First-principles data

F₆HgLiRb (P312) by DFT-r2SCAN → volume 17 Å³/atom
MgRhSi₂Y (C2/m) by DFT-r2SCAN → volume 18 Å³/atom
HfInIr (P-62m) by DFT-r2SCAN → volume 19 Å³/atom
EuNa₁₀Sn₁₂ (I-43m) by DFT-r2SCAN → volume 31 Å³/atom; vs experiment: volume 30.70 Å³/atom (diffraction)
F₄ITl₅ (C2/m) by r2SCAN+rVV10 → volume 24 Å³/atom
Ag₂Br₆Rb₂Sr (C2/m) by r2SCAN+rVV10 → volume 35 Å³/atom
Cs₂NdSe₄Tm (P2/m) by r2SCAN+rVV10 → volume 33 Å³/atom
KRb₂S₄W (I-4) by r2SCAN+rVV10 → volume 33 Å³/atom